LDA gives t-ZrO₂ a volume of 11 Å³/atom. Experimentally, ZrO2 (P42/nmc) has a volume of 11.16 Å³/atom (diffraction).
PBE gives a two-dimensional (2D) nanosheet of ScCl₃ an IP of 8.2 eV.